Poisson's ratio: theory against experiment

Y3Fe5O12 (Ia-3d). Calculations give 0.298 with PBE+U, 0.302 with r2SCAN, 0.317 with LDA, 0.304 with PBE, 0.304 with r²SCAN+D3, 0.306 with revPBE+D3, 0.312 with PBEsol and 0.294 with PBE0. Experiment gives 0.295 (garnet, 298 K, Hill average of single-crystal stiffnesses), 0.292 (garnet, 296 K, Hill average of single-crystal stiffnesses) and 0.29.

cubic perovskite KMnF3 (Pm-3m). Calculations give 0.301 with PBE0, 0.313 with vdW-DF3-opt2, 0.306 with r2SCAN, 0.298 with PET-OMat-S (machine-learned potential), 0.335 with LDA, 0.301 with HSE06, 0.298 with revPBE and 0.321 with PBEsol. Experiment gives 0.294 (cubic perovskite, 298 K, Hill average of single-crystal elastic constants, ultrasonic pulse).

B2 TiNi. Calculations give 0.407 with r2SCAN, 0.43 with optB88-vdW, 0.412 with PBE, 0.429 with BLYP, 0.273 with HSE06, 0.425 with vdW-DF2, 0.415 with BEEF-vdW and 0.42 with PBEsol. In the lab it is 0.33 (austenite, typical value for wire).

LiIO3 (P63). Calculations give 0.214 with PBEsol, 0.23 with r2SCAN and 0.19 with PET-OMAD-S (machine-learned potential). Experiment gives 0.23 and 0.232 (hexagonal, 293 K, Hill average from single-crystal elastic constants, ultrasonic pulse).

antifluorite Be2C. Calculations give 0.077 with r²SCANh, 0.084 with PBEsol, 0.08 with HSE06, 0.085 with rev-vdW-DF2, 0.079 with r2SCAN, 0.068 with revPBE+D3, 0.079 with HSEsol and 0.08 with PBE0. In the lab it is 0.1.

La3NbO7 (Cmcm). Calculations give 0.27 with r2SCAN. Measurements give 0.267 (polycrystal, 97.3% dense, ultrasonic pulse-echo).

Cu (Fm-3m). Calculations give 0.341 with PBEsol, 0.342 with r²SCAN+D4, 0.347 with LDA, 0.334 with PBE+D3(BJ), 0.338 with PBE+rVV10L, 0.342 with PW91, 0.344 with EAM (force field) and 0.338 with PBE. Experiment gives 0.343 (annealed) and 0.33 (fcc, approximate).

Al2Si2O5(OH)4 (P1). Calculations give 0.32 with r²SCAN+rVV10. Measurements give 0.319 (kaolinite).